r2SCAN+rVV10 gives C10H10N4O3 in No. 5 a volume of 8.9 Å^3/atom.

r2SCAN gives NTi6 in No. 162 a volume of 15.4 Å^3/atom.

r2SCAN+rVV10 gives CsYGeCl6 in P312 a volume of 34.6 Å^3/atom.

r2SCAN+U gives BiCuO6Te in No. 102 a volume of 12.3 Å^3/atom.

r2SCAN gives CuLa2Pt3Sb4 in No. 115 a volume of 22.8 Å^3/atom.

r2SCAN+U+rVV10 predicts that Cl9Fe3Na in No. 9 has a volume of 27.8 Å^3/atom.

r2SCAN+rVV10 predicts that C8H7NO6 in No. 11 has a volume of 9.3 Å^3/atom. In experiments on C8H7NO6 (P21/m), the volume is 9.98 Å³/atom (293 K, diffraction).

r2SCAN gives AlMn2Pd4Sn in No. 166 a volume of 15.4 Å^3/atom.

r2SCAN predicts that Ba8InIrPt2 in No. 10 has a volume of 46.4 Å^3/atom.

r2SCAN gives Ag2Zr in No. 139 a volume of 18.9 Å^3/atom.

r2SCAN predicts that ZnS (zinc sulfide) in No. 156 has a volume of 19.6 Å^3/atom. Experimentally, ZnS (10-layer polytype, P63mc) has a volume of 19.76 Å³/atom (diffraction).

r2SCAN predicts that NiY4Zn in No. 216 has a volume of 24.7 Å^3/atom.

r2SCAN+rVV10 predicts that CsGdBeTe3 in Cmcm has a volume of 35.1 Å^3/atom.

r2SCAN predicts that AuRhScZn in No. 216 has a volume of 16.0 Å^3/atom.

r2SCAN gives CuPd6Pt3 in No. 11 a volume of 14.7 Å^3/atom.

r2SCAN+rVV10 gives Ba2Ca3Bi4 in P21/c a volume of 35.6 Å^3/atom.

r2SCAN+rVV10 predicts that Tl5Ca3Cl12 in P-62m has a volume of 28.2 Å^3/atom.

r2SCAN gives AgCa2La in No. 63 a volume of 34.3 Å^3/atom.

r2SCAN+rVV10 predicts that ErI6Pu in No. 148 has a volume of 41.4 Å^3/atom.

r2SCAN gives CeNi4PdH7 in F-43m a volume of 8.3 Å^3/atom.

r2SCAN predicts that AlCuNbNi in No. 216 has a volume of 13.5 Å^3/atom.

r2SCAN gives Ag3InLa2 in No. 69 a volume of 25.3 Å^3/atom.

r2SCAN gives Ga4La2NiPt3 in No. 115 a volume of 19.1 Å^3/atom.

r2SCAN predicts that HfMgZr2 in No. 160 has a volume of 23.1 Å^3/atom.

r2SCAN+U+rVV10 predicts that KCaCrCl6 in P-31c has a volume of 27.7 Å^3/atom.

r2SCAN+U gives Mn6O7F5 in P1 a volume of 10.6 Å^3/atom.

r2SCAN gives Al5Ti6V in No. 10 a volume of 16.2 Å^3/atom.

r2SCAN predicts that HfAu6Zn5 in P2/m has a volume of 16.4 Å^3/atom.

r2SCAN gives Ba8Sr2Zn in Immm a volume of 59.2 Å^3/atom.

r2SCAN predicts that Ca2MgPd3Si4 in No. 115 has a volume of 18.1 Å^3/atom.

r2SCAN+rVV10 predicts that Ag2BaSSe3V in No. 1 has a volume of 25.1 Å^3/atom.

r2SCAN+U+rVV10 predicts that BrCl3CuTl2 in No. 65 has a volume of 25.5 Å^3/atom.